Simulation summary

* monoclinic bismuth niobate (space group P2/c, no. 13), tantalum substitutional on niobium, site fraction 1/4: GGA-PBE unit-cell edge length a 5.293 angstrom, cell parameter along the b axis 5.746 angstrom, unit-cell edge length c 5.413 angstrom, average bond length at the dopant site (6 nearest neighbors) 2.024 angstrom, relative change in volume per atom 0.375 %
* hexagonal ZrOsP (space group P-62m, no. 189), tantalum substitutional on zirconium, doped with 11.1% tantalum: GGA-PBE near-Fermi-level density of states (DOS, window half-width ≈ 0.4 eV) 0.398 states/eV per atom
* monoclinic MoWS<sub>4</sub> (space group C2/m, no. 12): PBE+D3(BJ) average interlayer spacing 6.057 angstrom
* zinc blende gallium phosphide (space group F-43m, no. 216), (1 1 0)-oriented surface, 13.5 Å thick film: GGA-PBEsol E<sub>surf</sub> 0.88 J/m^2; vs experiment: surface energy 1.5 J/m² (single crystal, (110) face, indentation bend fracture)
* 3C-silver, substitutional zinc dopant, site fraction 1/27: r²SCAN (remark: doubtful) near-Fermi-level density of states (DOS, window half-width ≈ 0.4 eV) 0.305 states/eV per atom
* rhombohedral ZnInAlO<sub>4</sub> (space group R3m, no. 160): r²SCAN cell volume per atom 11.2 Å3/atom
* rhombohedral tantalum disulfide (space group R-3m, no. 166), sheet, 1 ML: PBE+D3(BJ) near-Fermi-level density of states (DOS, window half-width ≈ 0.2 eV) 0.489 states/eV per atom
* monoclinic copper germanium selenide (space group Cc, no. 9): GGA-PBEsol cell volume per atom 21.2 Å3/atom; vs experiment: volume 21.48 Å³/atom (293 K, diffraction)
* In3AlN4 (space group P3m1), neutral N vacancy (site 3 of 4), 32-atom cell: r²SCAN average nearest-neighbor outward relaxation at the defect site -0.077 angstrom, largest displacement magnitude among host-lattice atoms 0.103 angstrom
* trigonal MgCdZn<sub>2</sub>O<sub>4</sub> (space group P3m1, no. 156): GGA-PBE unit-cell edge length a 3.356 angstrom, unit-cell edge length c 10.94 angstrom, density 5.158 g/cm3, mean NN distance 2.015 angstrom, smallest interatomic separation 1.978 angstrom
* monoclinic GaAl<sub>4</sub>P<sub>5</sub> (space group Cm, no. 8), neutral phosphorus vacancy (site 2 of 5), 30-atom supercell: GGA-PBEsol total spin moment m<sub>s</sub> of the cell 0.987 μ_B, highest spin moment of any atom 0.146 μ_B
* trigonal Al<sub>2</sub>AsSb (space group P3m1, no. 156): GGA-PBEsol (remark: doubtful: the gap is so narrow that the bands may be inverted) CBM effective mass 0.10 m_e
* monoclinic Sn<sub>3</sub>GeO<sub>8</sub> (space group C2/m, no. 12): GGA-PBE (remark: doubtful: it includes the strain energy of another functional's geometry) ΔH<sub>f</sub> -1.54 eV atom⁻¹
* rhombohedral AuAg (space group R-3m, no. 166), (11-20)-oriented surface, 7.3 Å thick film: GGA-PBE workfunction 4.64 eV
* trigonal V<sub>3</sub>CN<sub>2</sub> (space group P-3m1, no. 164), oxygen substitutional on carbon, site fraction 1/4: r²SCAN near-Fermi-level density of states (DOS, window half-width ≈ 0.4 eV) 0.704 states/eV per atom
* tetragonal MgCd<sub>2</sub>ZnS<sub>4</sub> (space group I-4, no. 82): PET-OMat-S (machine-learned potential) C<sub>44</sub> 30.09 GPa, Γ-point frequency of the computational cell's topmost phonon branch 337.0 cm⁻¹, Poisson's ratio (Voigt–Reuss–Hill average) 0.332, polycrystalline P-wave velocity 4.703 km s⁻¹, polycrystalline transverse sound velocity 2.361 km s⁻¹, Debye temperature from elastic wave velocities 274.1 K